Computed values

PBEsol+SOC predicts that Mg2Pd3Ga (P-3m1) has a ΔE_f of -0.7 eV per atom.

LDA predicts that LaCePt2In6 (Amm2) (remark: doubtful: it includes the strain energy of another functional's geometry) has a ΔE_f of -0.6 eV per atom.

PET-MAD-S 1.6 (machine-learned potential) predicts that Na2Li2Ca4SbAsP2 (Pm) has a ΔE_f of -1.0 eV per atom.

PET-OMat-S (machine-learned potential) gives Ta4ZnPd5 (Cmmm) a ΔE_f of -0.3 eV per atom.

r2SCAN+D3(BJ)-ATM predicts that InGaO3 (Pcca) has a ΔE_f of -1.9 eV per atom.

PBEsol gives Na2Ag2SeTe (P-6m2) a ΔE_f of -0.5 eV per atom.

PBEsol predicts that Ti2CoS3 (P6322) (remark: not the ground state) has a ΔE_f of -1.1 eV per atom.

PET-MAD-S 1.6 (machine-learned potential) gives Ta5NbCd3Ag (Amm2) a ΔE_f of 0.1 eV per atom.

Experiment gives MoTe2 (P21/m) a formation enthalpy of -84 kJ/mol, or -0.2902 eV/atom (powder, 298.15 K, quoted from O'Hare and Hope). r2SCAN+rVV10 predicts that MoTe2 (P-6m2) has a ΔE_f of -0.3 eV per atom.

r2SCAN predicts that Cu7Al (Fm-3m) has a ΔE_f of -0.1 eV per atom.

PBEsol predicts that Co3In2Ge (Cmmm) has a ΔE_f of 0.0 eV per atom.

SCAN predicts that Sr2ZnGa3 (Pmm2) (remark: doubtful: it includes the strain energy of another functional's geometry) has a ΔE_f of -0.5 eV per atom.

PBEsol gives TiTaGe (Pmmn) a ΔE_f of -0.5 eV per atom.

HSE06 gives NbW3 (P4/mmm) (remark: doubtful: it includes the strain energy of another functional's geometry) a ΔE_f of -0.1 eV per atom.

LDA predicts that Ti2WNi (P4/mmm) has a ΔE_f of -0.2 eV per atom.

OFR2 predicts that LaPdGe2Si (I4mm) has a ΔE_f of -0.7 eV per atom.